Computed values

DFT (PBE) predicts that δ′-NTi2 (under biaxial strain of +1.5% in the (001) plane, other dimensions fixed) has an electronic DOS in a window of about ±0.2 eV centered on the Fermi energy of 0.471 states/eV per atom, a strain energy E_s of 8.209 meV atom⁻¹ and an average of the two in-plane principal stresses (tension taken as positive) of 6.763 GPa.
PW91 gives SrZn5 [P6/mmm, No. 191] (same cell size and shape as CaZn5) an electronic DOS in a window of about ±0.2 eV centered on the Fermi energy of 0.348 states/eV per atom.
DFT (PBEsol) gives RuCo3GeSi3 [R3] (-1.5% biaxial strain in the (0001) plane) an electronic DOS in a window of about ±0.2 eV centered on the Fermi energy of 0.593 states/eV per atom, a spin polarization near the Fermi level of -30.94 % and a max. atomic spin moment m_s of 0.275 μB.
DFT-LDA gives MoSe2TaTe2 [P-6m2, No. 187] an electronic DOS in a window of about ±0.2 eV centered on the Fermi energy of 0.569 states/eV per atom.
DFT (PBE) gives L10 PdZn (-0.8% uniaxial deformation along [001]) an electronic DOS in a window of about ±0.2 eV centered on the Fermi energy of 0.215 states/eV per atom and a mean Fermi speed of 11.54 10⁵ m/s.
DFT-LDA predicts that GeSe4Sn [P2/m, No. 10] ((100) in-plane biaxial strain of +3%) has an electronic DOS in a window of about ±0.2 eV centered on the Fermi energy of 0.278 states/eV per atom and an average of the two in-plane principal stresses (tension taken as positive) of 2.010 GPa.
DFT (PBEsol) gives LaRu2BiO6 [R32] an electronic DOS in a window of about ±0.2 eV centered on the Fermi energy of 0.572 states/eV per atom, a spin polarization near the Fermi level of -54.13 % and a max. atomic spin moment m_s of 0.736 μB.
DFT (PBEsol) predicts that MgRuP2 [R3m] (remark: doubtful: the average over energy may be far from the value at the Fermi level itself, and can even change the other way) has an electronic DOS in a window of about ±0.2 eV centered on the Fermi energy of 0.814 states/eV per atom.
DFT (PBE) predicts that Au4O4V [I-42m, No. 121] (+1% uniaxial deformation along [001]) has an electronic DOS in a window of about ±0.2 eV centered on the Fermi energy of 0.339 states/eV per atom.
DFT (PBEsol) predicts that L10 CoPt [P4/mmm] has an electronic DOS in a window of about ±0.2 eV centered on the Fermi energy of 1.167 states/eV per atom, a mean Fermi speed of 3.736 10⁵ m/s, a spin polarization near the Fermi level of -64.63 % and a max. atomic spin moment m_s of 1.939 μB. In experiments on it, the ordered moment is 1.7 μB (for Co, on a powder).
LDA+SOC gives MoSe4Ta [P-6m2, No. 187] ((0001) in-plane biaxial strain of -2.25%) an electronic DOS in a window of about ±0.2 eV centered on the Fermi energy of 0.422 states/eV per atom.
r2SCAN meta-GGA predicts that CrB-type CaSi [Cmcm, No. 63] has an electronic DOS in a window of about ±0.2 eV centered on the Fermi energy of 0.369 states/eV per atom, a mean Fermi speed of 3.570 10⁵ m/s and a m.p. of 1598 K. In the lab, CaSi (Cmcm) shows a melting point of 1324 °C.
r2SCAN meta-GGA predicts that TiVGe2Si2 [C2] (+3.6% shear strain between [010] and [100]) has an electronic DOS in a window of about ±0.2 eV centered on the Fermi energy of 0.340 states/eV per atom, a strain energy E_s of 6.458 meV atom⁻¹ and a shear component of the stress tensor of 4.053 GPa.
LAK predicts that AlC2SnTi4 [P-6m2, No. 187] (shear strain of +2.25% between the [11-20] and [0001] directions) has an electronic DOS in a window of about ±0.2 eV centered on the Fermi energy of 0.321 states/eV per atom.
DFT (PBEsol) predicts that CHf3N4Zr2 [Immm, No. 71] (under biaxial strain of +3.6% in the (001) plane, other dimensions fixed) has an electronic DOS in a window of about ±0.2 eV centered on the Fermi energy of 0.304 states/eV per atom, a strain energy E_s of 56.69 meV atom⁻¹ and an average of the two in-plane principal stresses (tension taken as positive) of 20.05 GPa.
DFT (PBE) predicts that Co3Fe [Pm-3m, No. 221] (same cell size and shape as Pt3Fe) (remark: doubtful: the average over energy may be far from the value at the Fermi level itself, and can even change the other way) has an electronic DOS in a window of about ±0.2 eV centered on the Fermi energy of 1.280 states/eV per atom.
optB88-vdW gives Ir3LaSi2 [P6/mmm, No. 191] an electronic DOS in a window of about ±0.2 eV centered on the Fermi energy of 0.319 states/eV per atom.
DFT (PBEsol) gives Al6Cu3Pt [Pm, No. 6] (under uniaxial strain of +2% in the [001] direction, other dimensions fixed) an electronic DOS in a window of about ±0.2 eV centered on the Fermi energy of 0.273 states/eV per atom, a strain energy E_s of 3.534 meV atom⁻¹ and a uniaxial stress (tension positive) of 3.866 GPa.
r²SCAN+rVV10 gives AlCZr2 MAX phase ((0001) in-plane biaxial strain of -3%) an electronic DOS in a window of about ±0.2 eV centered on the Fermi energy of 0.351 states/eV per atom.
DFT (PBEsol) predicts that Li6PtPb2 [P-62m] has an electronic DOS in a window of about ±0.2 eV centered on the Fermi energy of 0.239 states/eV per atom.
DFT (PBEsol) gives Mn2SnW [Fm-3m, No. 225] ((001) in-plane biaxial strain of +3.6%) (remark: doubtful) an electronic DOS in a window of about ±0.2 eV centered on the Fermi energy of 0.401 states/eV per atom.
DFT (PBE) gives Ru2Si [P63/mmc] (at 3 GPa) an electronic DOS in a window of about ±0.2 eV centered on the Fermi energy of 1.299 states/eV per atom, a spin polarization near the Fermi level of -10.02 % and a max. atomic spin moment m_s of 0.351 μB.
SCAN predicts that GeHgLi4O4 [C2/m, No. 12] (external pressure of 12 GPa) (remark: doubtful) has an electronic DOS in a window of about ±0.2 eV centered on the Fermi energy of 0.116 states/eV per atom.
DFT (PBEsol) gives Ru7Rh3 [P3m1] (+1% biaxial strain in the (10-10) plane) an electronic DOS in a window of about ±0.2 eV centered on the Fermi energy of 0.977 states/eV per atom, a strain energy E_s of 5.203 meV atom⁻¹ and an average of the two in-plane principal stresses (tension taken as positive) of 6.311 GPa.